Computed values

Task: estimate the r2SCAN+rVV10 result for TiRh2Al3 in P4/mmm (+0.75% biaxial strain in the (001) plane).
Answer: volume 14.2 Å³ per atom

Q: What does PET-OMat-S (machine-learned potential) give for Y6TeS12 in R-3?
A: The lowest optical phonon at the zone centre (negative if imaginary) is 73.39 cm⁻¹.

Task: estimate the r2SCAN meta-GGA result for the gold indium tin antimonide AuIn2Sn2Sb in R-3m, rhombohedral.
Answer: resistivity times mean free path, ρλ (along c) 12.44 10⁻¹⁶ Ω m²

Task: estimate the optB86b-vdW result for Ta2MoC2Si in I4mm, tetragonal.
Answer: density of states within about 0.2 eV of the Fermi level 0.490 states/eV per atom

Q: What does HSE06 hybrid DFT give for B4N2PAs in P3m1?
A: The shear modulus (Hill average) is 174.6 GPa, the Young's modulus (Hill average) is 413.6 GPa, the elastic constant C11 is 431.6 GPa, the elastic constant C12 is 115.7 GPa, the elastic constant C13 is 57.39 GPa and the elastic constant C33 is 658.9 GPa.

Q: What does AM05 give for the yttrium vanadium selenide YVSe4 in I41/a, tetragonal (remark: without LO-TO splitting)?
A: The top optical phonon is 345 cm⁻¹.

Q: What does r2SCAN+D3(BJ)-ATM give for V2Ag2C in R-3m?
A: The energy of formation is -0.21 eV per atom.

Task: estimate the rVV10 result for Mo3SSe4Te in Cm, monoclinic (-3.6% equibiaxial strain in (100)).
Answer: mean in-plane stress, positive in tension -4.598 GPa

Q: What does HSE06 hybrid DFT give for MgZnGe2O6 in C2/c, monoclinic (remark: doubtful: it includes the strain energy of another functional's geometry)?
A: The energy of mixing from MgGeO3 and ZnGeO3 in the C2/c structure is -3.619 meV/atom.

Task: estimate the HSE06 hybrid DFT result for intermetallic Ag2In in Cmcm, orthorhombic (-1.5% equibiaxial strain in (001)).
Answer: volume 19.0 Å³ per atom

Task: estimate the GGA-PBEsol result for the strontium lead sulfide SrPbS2 in R-3m, rhombohedral (remark: without LO-TO splitting).
Answer: top optical phonon 242 cm⁻¹

Task: estimate the PBEsol+SOC result for intermetallic CaLaRhCo in Amm2, orthorhombic.
Answer: net moment 0.17 μB per atom

Q: What does MACE-MPA-0+D3(BJ) (machine-learned potential) give for MgSiPSb in I212121, orthorhombic (remark: without LO-TO splitting)?
A: The top optical phonon is 417 cm⁻¹.

Q: What does mBEEF give for intermetallic VMo in Cmmm, orthorhombic?
A: The volume is 14.2 Å³ per atom.

Q: What does DFT-LDA give for rock-salt TiN in Fm-3m (+1.5% biaxial strain in the (001) plane)?
A: The resistivity times mean free path, ρλ (in the basal plane) is 6.058 10⁻¹⁶ Ω m², the resistivity times mean free path, ρλ (along c) is 5.855 10⁻¹⁶ Ω m², the energy relative to the unstrained cell is 9.207 meV/atom and the mean in-plane stress, positive in tension is 10.67 GPa.

Q: What does DFT-LDA give for intermetallic NbCoSn in F-43m, cubic?
A: The lowest optical phonon at the zone centre (negative if imaginary) is 217.9 cm⁻¹.

Q: What does SG4 give for CaCu2Sn2 in C2/m?
A: The density of states within about 0.2 eV of the Fermi level is 0.362 states/eV per atom.

Q: What does HSE06 hybrid DFT give for intermetallic RhCo3Zn4 in P4/mmm, tetragonal (using the RhPt3Zn4 cell parameters) (remark: doubtful: the cell isn't fully relaxed)?
A: The calculated band gap is 0.00 eV.

Q: What does r2SCAN meta-GGA give for LaInSe3 in Pnma?
A: The hole mass (harmonic mean over directions) is 0.436 m_e.

In experiments on Ga0.25Al0.75N (alloy, wurtzite, P63mc), the band gap is 5.25 eV (film, 300 K, deep-UV photoluminescence).
Q: What does HSE06 hybrid DFT give for ordered Ga0.25Al0.75N in R3m, rhombohedral ((0001) biaxial strain, ε_∥ = +2%, ε_⊥ = 0)?
A: The calculated band gap is 4.22 eV.

Q: What does rVV10 give for AsSeCl in P21/m?
A: The bulk modulus is 28 GPa.

Task: estimate the HISS result for the titanium vanadium molybdenum nitride Ti2VMoN2 in Imm2, orthorhombic.
Answer: volume 11.5 Å³ per atom

Q: What does evGW@r2SCAN give for Al3SbAs2 in I-4m2?
A: The calculated band gap is 2.09 eV.

Task: estimate the GGA-PBEsol result for Rb2SnBrI3 in Immm, orthorhombic (remark: without LO-TO splitting).
Answer: top optical phonon 115 cm⁻¹